NaPdPS4 (I4/mcm): theory against experiment

Lattice constant a. Calculations give 7.35 Å with DFT (r2SCAN). Measurements give 7.307 Å (diffraction).

Lattice constant c. Calculations give 12.36 Å with DFT (r2SCAN). Measurements give 12.231 Å (diffraction).

Volume. Calculations give 23.56 Å³/atom with optB88-vdW, 22.75 Å³/atom with SCAN+rVV10, 24.55 Å³/atom with MACE-MPA-0 (machine-learned potential), 24.54 Å³/atom with hybrid DFT (HSE06), 24.27 Å³/atom with HSE12, 23.85 Å³/atom with DFT (r2SCAN), 23.1 Å³/atom with DFT-PBEsol, 25.03 Å³/atom with DFT-PBE, 22.99 Å³/atom with r²SCAN+D3(BJ)-ATM and 22.93 Å³/atom with r²SCAN+rVV10. Experiment gives 23.33 Å³/atom (diffraction).